DFT results

When W2Ga (I4/mcm) is calculated with r2SCAN, the theoretical VBM–CBM gap is 0.00 eV.
We ran PBEsol on rhombohedral KZn2BO3Cl2 (#155) and found that its average volume per atom is 20.5 Å³/atom.
We ran r2SCAN+rVV10 on orthorhombic RaAlInTe4 (#23) (+1.2% uniaxial strain along [100]) and found that its theoretical VBM–CBM gap is 1.56 eV.
We ran r2SCAN+D3(BJ)-ATM on tetragonal MgBeSe2 (#122) and found that its conduction-band effective mass is 0.38 mₑ.
When monoclinic Nb4TaW (#10) is calculated with RPA@r2SCAN (remark: doubtful: it includes the strain energy of another functional's geometry), the mixing energy relative to Nb2W and Nb2Ta in the I4/mmm structure is 11.39 meV/atom.
When TiZr3SSe7 (P3m1) (+0.5% biaxial strain in the (0001) plane) is calculated with LDA, the DOS near EF (about ±0.4 eV) is 0.256 states/eV per atom, the energy relative to the unstrained structure is 0.459 meV/atom and the mean biaxial stress (tension positive) is 0.677 GPa.
When orthorhombic NbVFe (#74) (+2.4% biaxial strain in the (010) plane, other dimensions held) is calculated with PET-OMat-S (machine-learned potential), the lowest optical-branch frequency at the BZ center (negative for an imaginary mode) is 99.29 cm⁻¹.
We ran r2SCAN on tetragonal FePt4Ni4 (#139) and found that its magnetic moment per atom is 0.89 μB/atom.
When rhombohedral Mn (#166) is calculated with PET-OMAD-S (machine-learned potential), the average volume per atom is 10.3 Å³/atom. Measurements on Mn (I-43m) find a volume of 12.20 Å³/atom (diffraction).
We ran SOGGA11 on rhombohedral Ti2IrNi3 (#166) and found that its formation energy is -0.47 eV per atom.
When triclinic SnB2ZrS3O3 (#1) is calculated with PBEsol, the transverse sound velocity vt of the polycrystalline aggregate is 2.118 km s⁻¹ and the Debye temperature (elastic) is 270.5 K.
We ran PET-OMat-S (machine-learned potential) on tetragonal ordered AlP0.6Sb0.4 (#119) and found that its K0 is 66 GPa.